Computed values

Compound & Symmetry & System & Theory & Remark & Result & experimental value \\
\hline
Rb$_{3}$K$_{2}$LiP$_{2}$ & R$\bar{3}$m, rhombohedral & - & HSE06 & doubtful & hole mass (harmonic mean over directions) 1.669 m_e & - \\
NaLiNb2Se4 & P-3m1 & - & r2SCAN & - & hole mass (harmonic mean over directions) 0.676 m_e; shear modulus (Hill average) 47.66 GPa; Young's modulus (Hill average) 116.8 GPa; elastic constant C11 150.9 GPa; elastic constant C12 43.16 GPa & - \\
La$_{2}$ScAlO$_{6}$ & P$\bar{6}$m2, hexagonal & - & PBEsol & - & hole mass (harmonic mean over directions) 1.474 m_e & - \\
C6H7NTe3 & P21/m & - & r²SCAN+D3(BJ) & doubtful: the gap is so narrow that the bands may be inverted & hole mass (harmonic mean over directions) 0.553 m_e & - \\
C$_{6}$H$_{6}$Ga$_{2}$F$_{2}$O$_{4}$ & P$\bar{1}$, triclinic & - & HSE06+D3 & doubtful & hole mass (harmonic mean over directions) 1.872 m_e & - \\
vacancy-ordered double perovskite Rb$_{2}$SeBr$_{6}$ & - & - & TASK & - & hole mass (harmonic mean over directions) 2.206 m_e & - \\
triclinic rubrene (C$_{42}$H$_{28}$) & P$\bar{1}$, triclinic & - & HSE06+D3 & doubtful & hole mass (harmonic mean over directions) 2.488 m_e & - \\
Sr$_{2}$SiGeH$_{12}$ & R$\bar{3}$m, rhombohedral & +1.2% biaxial strain parallel to (0001) & SOGGA & doubtful & hole mass (harmonic mean over directions) 0.598 m_e & - \\
C$_{10}$H$_{5}$ClO$_{3}$ & P$\bar{1}$, triclinic & under 4 GPa & optB88-vdW & doubtful & hole mass (harmonic mean over directions) 7.057 m_e & - \\
C$_{20}$H$_{8}$I$_{2}$Mn$_{2}$O$_{8}$S$_{2}$ & P$\bar{1}$, triclinic & - & r²SCAN+rVV10 & doubtful & hole mass (harmonic mean over directions) 3.332 m_e & - \\
RaZn$_{2}$P$_{2}$ & P$\bar{3}$m1, trigonal & - & PBEsol & - & hole mass (harmonic mean over directions) 0.202 m_e & - \\
delafossite CuAlO2 & R-3m & +2% uniaxial strain along [0001], other dimensions held & PBEsol & doubtful: two programs disagree under PBEsol & hole mass (harmonic mean over directions) 1.840 m_e & unstrained CuAlO2 (delafossite 3R, R-3m): hole mass = 0.6 m_e (single crystal, in the basal plane, 300 K, ARPES) \\
zinc aluminate spinel & - & under uniaxial strain of -1% in the [110] direction & PBEsol & doubtful & hole mass (harmonic mean over directions) 0.974 m_e & - \\
FrKNaAs & P$\bar{3}$m1, trigonal & - & r2SCAN & doubtful: the gap is so narrow that the bands may be inverted & hole mass (harmonic mean over directions) 1.096 m_e & - \\
Y2ScBiS6 & C2/m & on the lattice of Y2LuScS6 & r2SCAN & - & hole mass (harmonic mean over directions) 0.815 m_e & - \\
CaSrPBr & R3m, rhombohedral & - & r2SCAN & - & hole mass (harmonic mean over directions) 0.811 m_e; shear modulus (Hill average) 21.58 GPa; Young's modulus (Hill average) 53.69 GPa; elastic constant C11 72.98 GPa; elastic constant C12 21.31 GPa & - \\
C7H3ClN2O2 & P-1 & - & r²SCAN+rVV10 & doubtful & hole mass (harmonic mean over directions) 2.811 m_e & - \\
CsYCdCl$_{6}$ & P312, trigonal & keeping the CsScCdCl$_{6}$ lattice & r2SCAN & doubtful & hole mass (harmonic mean over directions) 4.336 m_e & - \\
C$_{14}$H$_{12}$N$_{2}$O$_{4}$ & P$\bar{1}$, triclinic & under 1.5 GPa & GLLB-SC & doubtful: the cell's symmetry or starting geometry may have kept it from a lower structure & hole mass (harmonic mean over directions) 2.924 m_e & - \\
C$_{8}$H$_{12}$S$_{4}$ & P$\bar{1}$, triclinic & - & r²SCAN+D3(BJ)-ATM & - & hole mass (harmonic mean over directions) 2.029 m_e & - \\
SrSiCl$_{6}$ & Fm$\bar{3}$m, cubic & - & HSE06 & doubtful & hole mass (harmonic mean over directions) 2.151 m_e & - \\
CsRbO$_{2}$ & C2/c, monoclinic & - & LAK & - & hole mass (harmonic mean over directions) 4.183 m_e & - \\
Rb$_{2}$GeClBr$_{5}$ & I4mm, tetragonal & +2.4% biaxial strain parallel to (001) & GLLB-SC & doubtful & hole mass (harmonic mean over directions) 1.585 m_e & - \\
C12H36Cl12O6S6Tc3 & P-1 & - & rVV10 & doubtful & hole mass (harmonic mean over directions) 6.811 m_e & - \\
γ-glycine (C2H5NO2) & P31 & at 4 GPa & rVV10 & doubtful & hole mass (harmonic mean over directions) 5.769 m_e & - \\
SrAu$_{2}$GeS$_{2}$Se$_{2}$ & P1, triclinic & - & WC & - & hole mass (harmonic mean over directions) 0.807 m_e & - \\
silver metasilicate & P2$_{1}$2$_{1}$2$_{1}$, orthorhombic & - & PBEsol & - & hole mass (harmonic mean over directions) 1.650 m_e & - \\
C$_{6}$H$_{6}$In$_{2}$F$_{2}$O$_{4}$ & P$\bar{1}$, triclinic & under 1 GPa & AK13 & doubtful & hole mass (harmonic mean over directions) 3.049 m_e & - \\
CaBi$_{2}$SnO$_{6}$ & P$\bar{6}$m2, hexagonal & - & r2SCAN & - & hole mass (harmonic mean over directions) 1.680 m_e & - \\
Fe2P2O7 & C2/m & - & PBEsol & doubtful: the gap is so narrow that the bands may be inverted & hole mass (harmonic mean over directions) 5.167 m_e & - \\
C$_{6}$H$_{6}$S$_{4}$ & P2$_{1}$, monoclinic & - & rVV10 & doubtful & hole mass (harmonic mean over directions) 3.020 m_e & - \\
KMg4Bi3 & P4/mmm & - & WC & - & hole mass (harmonic mean over directions) 0.080 m_e & - \\